## Pd3Si4 (No. 12)
MS-B86bl results
density of states within about 0.2 eV of the Fermi energy: 0.313 states/eV per atom

## Ru3Ta8Zn (No. 123)
HSE06 results
lowest zone-centre optic mode frequency (negative when imaginary): 48.28 cm⁻¹

## AuS2Br (C2221)
DD-r2SCANH results
calculated band-gap energy: 1.7 eV

## Al2Ba3In4 (No. 12)
r2SCAN results
cell parameter a: 12.38 angstrom
lattice constant b: 5.023 angstrom
unit-cell parameter c: 9.737 angstrom
density: 5.255 g/cm3
avg. NN distance rNN: 3.068 angstrom
lattice angle β of the conventional cell: 105.0 °

## BaS6Ta2 (No. 12)
HSE06 results
shortest Ta–neighbor distance in the first coordination shell: 2.255 angstrom
maximum first-shell bond length around tantalum: 2.686 angstrom

## β-MgMoO4
HSE06+BSE results
binding energy of the lowest zero-momentum exciton: 2.324 eV
lowest bright exciton energy: 4.336 eV
RI at 589 nm (incl. excitons): 1.923
experiment: refractive index = 1.83 (powder, at 589 nm, middle principal value, grain immersion in white light)

## HfOTi3 (No. 221)
LDA results
density of states within about 0.2 eV of the Fermi energy: 0.799 states/eV per atom
Hill shear modulus: 83.65 GPa
E_VRH: 215.1 GPa
elastic modulus C11: 256.4 GPa
elastic modulus C12: 123.0 GPa
elastic modulus C44: 97.27 GPa

## HfO4W (No. 125)
PBEsol results
formation energy per atom: -2.5 eV/atom

## IrNiPd3 (No. 8)
MACE-MPA-0 (machine-learned potential) results
Hill shear modulus: 71.09 GPa
E_VRH: 190.0 GPa
ν (Hill average): 0.336
polycrystalline P-wave velocity: 4.668 km s⁻¹
transverse acoustic velocity vT in polycrystalline form: 2.320 km s⁻¹
θD^el: 319.1 K

## ordered LaCuAl0.5In0.5Ga2 (No. 25)
mBEEF results
density of states within about 0.2 eV of the Fermi energy: 0.274 states/eV per atom

## MnCu5 (Cmmm)
MACE-MPA-0 (machine-learned potential) results
Hill shear modulus: 45.80 GPa
E_VRH: 122.5 GPa
ν (Hill average): 0.338
polycrystalline P-wave velocity: 4.751 km s⁻¹
transverse acoustic velocity vT in polycrystalline form: 2.352 km s⁻¹
θD^el: 339.1 K

## HgBe4Se2Te3 (R3m)
SOGGA results
calculated band-gap energy: 0.2 eV